Within revPBE+D3, lithium zinc nitride in F-43m is found to have a formation energy from the elements of -0.4 eV/atom. Experiment gives it a formation enthalpy of -137 kJ/mol, or -0.475 eV/atom (powder, high-temperature oxide melt drop solution calorimetry).
Within revPBE, monoclinic germanium phosphide (remark: it relaxed far from the starting structure) is found to have a calculated E_g^dir of 1.78 eV. In experiments on it, the band gap is 0.9 eV.
Within PBE+D3, zabuyelite (lithium carbonate) in C2/c (remark: of the electrons alone, at long wavelengths) is found to have a refractive index n of 1.56 and an optical anisotropy Δn of 0.156. In experiments on it, the refractive index is 1.43 (monoclinic, at 589 nm, lower of two listed values).
orthorhombic perovskite calcium zirconate was studied in DFT-PBE, where its formation energy from the elements equals -3.3 eV/atom. In experiments on CaZrO3 (Pnma), the formation enthalpy is -1766.9 kJ/mol (perovskite, 298.15 K).
Within hybrid DFT (HSE06), CaZn2 in Imma is found to have an incompressibility of 43 GPa.
dolomite (calcium magnesium carbonate) was studied in PBEsol, Reuss's bound, as under hydrostatic pressure, where its incompressibility equals 90 GPa. Experimentally, it has a bulk modulus of 94.8 GPa (trigonal, 298 K, adiabatic, Hill average from measured single-crystal stiffnesses, ultrasonic pulse).
Within DFT (LDA), sodium chloride is found to have a formation energy from the elements of -2.0 eV/atom. As measured, it has a formation enthalpy of -411 kJ/mol (298 K, thermochemical table).
Within DFT (r2SCAN), AgTe in Pnma is found to have a length of lattice vector a of 20.074 Å, a b-axis lattice constant of 8.988 Å and a lattice constant c of 4.759 Å. Experiment gives it a = 20.1, b = 8.882, c = 4.614 Å (diffraction, on the paper's own axes).
Within HSEsol, CePO4 in P21/c is found to have a formation energy from the elements of -3.3 eV/atom. Experiment gives CePO4 (P21/c) a formation enthalpy of -1964 kJ/mol, or -3.392 eV/atom (powder, 298 K, oxide melt solution calorimetry).
tetragonal YLF was studied in PBE0, where its highest vibrational frequency at Γ including longitudinal-transverse optical splitting equals 576 cm-1.
Within SCAN, tungsten tetrachloride in C2/m is found to have a mean atomic volume of 24 A^3/atom.
Within HISS, rutile manganese(II) fluoride in P42/mnm (cell and ions relaxed in r2SCAN+U) is found to have a calculated E_g^dir of 5.98 eV. When it is measured, the band gap is 9.0 eV (rutile).
B2 PdAl (r2SCAN-optimized structure) was studied in RPA, where its formation energy from the elements equals -0.9 eV/atom. Experimentally, PdAl (phase not stated) has a formation enthalpy of -180 kJ/mol.
rock-salt lithium hydride was studied in PBE0, where its formation energy from the elements equals -0.5 eV/atom. Experimentally, LiH (Fm-3m) has a formation enthalpy of -21.6 kcal/mol (298 K, calorimetry).
Within r2SCAN, corrected for spin-orbit coupling, Ba2BiFeS5 in Pnma is found to have a formation energy from the elements of -1.4 eV/atom.
cubic Laves phase GdIr2 was studied in B3LYP, where its formation energy from the elements equals -0.9 eV/atom. Experimentally, it has a formation enthalpy of -210 kJ/mol (powder, direct synthesis calorimetry).
Within r2SCAN, corrected for spin-orbit coupling, Cs2NaBiCl6 in Fm-3m is found to have a calculated E_g^dir of 3.50 eV.
Within DFT (r2SCAN), cubic perovskite potassium magnesium fluoride is found to have a high-frequency relative permittivity of 2.03. When it is measured, the electronic permittivity is 1.85 (single crystal, infrared reflectivity at room temperature).
indium phosphide was studied in revPBE, where its zone-center transverse-optic mode frequency ω_TO equals 278 cm-1. In experiments on it, the zone-centre TO phonon is 307 cm⁻¹ (300 K).
Within revTPSS, β-gallium(III) selenide is found to have a length of lattice vector a of 6.718 Å, a b-axis lattice constant of 11.787 Å, a lattice constant c of 6.686 Å and an angle between the a and c axes of 108.60 °. When it is measured, a = 6.661, b = 11.652, c = 6.649 Å (X-ray powder diffraction, on the paper's own axes).
RbPb2Cl5 in P21/c was studied in HSE06+D3, where its mean atomic volume equals 27 A^3/atom.
Cs2HgSn3Se8 in P212121 was studied in r2SCAN+D3, where its formation energy from the elements equals -0.7 eV/atom.
calcite-type VBO3 in R-3c was studied in DFT (r2SCAN), where its mean atomic volume equals 9 A^3/atom. As measured, VBO3 (R-3c) has a volume of 8.64 Å³/atom (diffraction).
tetragonal bismuth oxychloride (using the r2SCAN-rVV10 relaxed structure) was studied in G0W0 from PBE, where its calculated E_g equals 3.8 eV. In the lab, it shows a band gap of 3.2 eV (tetragonal).
MnNi in P4/mmm was studied in revPBE, where its formation energy from the elements equals -0.2 eV/atom.
Within B3LYP, K2AgIn3Se6 in C2/c (using the r2SCAN-rVV10 relaxed structure) is found to have a calculated E_g of 2.4 eV.
Within SCAN, Lu5Ge3 in P63/mcm is found to have a formation energy from the elements of -0.8 eV/atom. In experiments on it, the formation enthalpy is -745 kJ/mol (give or take 0.023, at 298 K).
Tl3CuNb2Se12 in P21/c was studied in r2SCAN+rVV10, corrected for spin-orbit coupling, where its formation energy from the elements equals -0.5 eV/atom.
Pb2NbO2(SeO3)2Cl in P21 was studied in optB88-vdW, where its mean atomic volume equals 17 A^3/atom. Experiment gives it a volume of 16.40 Å³/atom (293 K, diffraction).
Na3MoO4Cl in P4/nmm was studied in DFT (r2SCAN), where its formation energy from the elements equals -2.2 eV/atom.
Ca3WO6 in P21/c was studied in optB88-vdW, where its length of lattice vector a equals 5.535 Å, its b-axis lattice constant equals 5.828 Å, its lattice constant c equals 9.709 Å and its angle between the a and c axes equals 124.42 °. In experiments on it, a = 5.546, b = 5.809 Å (powder X-ray diffraction, on the paper's own axes).
Within PBE0, NaBaP3O9 in P212121 (on the r2SCAN structure) is found to have a calculated E_g^dir of 8.22 eV.